Compound	Space group	Case	measured	Theory	Result
palladium gold copper silicide Pd2Au3Cu2Si3	P2/m	-	-	DFT (PBEsol)	smallest first-neighbour distance of copper 2.369 angstrom; maximum distance from Cu to its first-shell neighbors 2.836 angstrom
lead(II) oxide	-	sheet	-	DFT (LDA)	electron affinity (EA) 2.3 eV
SnPF	P3m1	-	-	PBE+D3(BJ)	E_form -0.7 eV per atom
TiTaSiGe	Pmmm	-	-	AM05	D(E) averaged from about 0.2 eV below to about 0.2 eV above EF 0.485 states/eV per atom
calcium neodymium vanadium oxide CaNdV2O5	P4/mmm	-	-	DFT (PBEsol)	ρ 5.874 g cm⁻³; average nearest-neighbour interatomic distance 2.055 angstrom; a-axis length 3.804 angstrom; unit cell dimension c 7.152 angstrom; ⟨d⟩ from the Ca site to its 12 NNs 2.713 angstrom
CoAl2 intermetallic	Cmmm	10 GPa	-	DFT (PBE)	atomic volume 12 Å³/atom
Ti5MoIr6 intermetallic	Pm	+0.75% isotropic strain within the (010) plane	-	DFT (PBEsol)	D(E) averaged from about 0.4 eV below to about 0.4 eV above EF 0.728 states/eV per atom; strain energy Es 1.960 meV atom⁻¹; mean in-plane stress (negative in compression) 2.769 GPa
cesium lead chloride Cs4PbCl6	R-3c	biaxially strained by -2.4% in the (11-20) plane, cell otherwise fixed	unstrained Cs4PbCl6 (R-3c): optical gap = 4.37 eV (optical absorption)	HSEsol	calculated minimum direct energy gap 5.139 eV
Sn3Ge3N8	R3	-	-	PET-OMat-S (machine-learned potential)	atomic volume 14 Å³/atom
strontium hafnium niobium oxide Sr2HfNbO6	P4/mmm	-	-	SevenNet-l3i5 (machine-learned potential)	E_form -3.0 eV per atom
B2 nickel monoaluminide	Pm-3m	-	bulk modulus = 166 GPa	MACE-MPA-0 (machine-learned potential)	B0 171 GPa
Ag2CuIn intermetallic	P3m1	5 GPa	-	DFT (PBE)	atomic volume 17 Å³/atom
Mo2SSe2Te	P3m1	-	-	HSE06@PBE	calculated band gap 1.0 eV
2H-tin disulfide	-	-1.6% isotropic strain within the (0001) plane	unstrained SnS2 (P-3m1): smallest direct gap = 2.88 eV (optical measurement)	GW (G₀W₀@PBE)	calculated minimum direct energy gap 2.685 eV
titanium molybdenum aluminum carbide Ti3Mo3Al2C4	P3m1	5 GPa	-	DFT (PBEsol)	calculated band gap 0.0 eV
tantalum iron antimonide TaFeSb	F-43m	at the lattice parameters of VFeSb	-	DFT (PBEsol)	softest optical mode frequency at q = 0 (negative if unstable) 215.4 cm⁻¹
zirconium tin sulfide ZrSnS4	P2/m	+1% uniaxial strain parallel to [001]	-	DFT (LDA)	strain energy Es 0.692 meV atom⁻¹; uniaxial tensile stress (negative in compression) 1.038 GPa
indium gallium selenide In5GaSe6	-	sheet, +4.8% equibiaxial in-plane strain	-	DFT (PBE)	VBM depth below vacuum 5.7 eV
NiCuZn4 intermetallic	P6/mmm	-	-	DFT (PBE)	a-axis length 4.189 angstrom; unit cell dimension c 5.232 angstrom; ρ 8.014 g cm⁻³; average nearest-neighbour interatomic distance 2.484 angstrom
Ni6CuAl intermetallic	P4/mmm	-	-	MACE-MPA-0 (machine-learned potential)	atomic volume 11 Å³/atom
AuCdSn2 intermetallic	P-6m2	+2.4% uniaxial strain parallel to [11-20]	-	DFT (PBE)	atomic volume 26 Å³/atom
SnGeS2	P4mm	-	-	DFT (PBE)	calculated minimum direct energy gap 0.588 eV
boron antimonide	-	sheet	-	DFT (PBEsol)	average in-plane Young's modulus Y2D 89.84 N/m
sodium indium telluride NaInTe2	I4/mcm	-	-	DFT (PBE)	directional harmonic mean hole mass ⟨1/mh*⟩⁻¹ 0.470 mₑ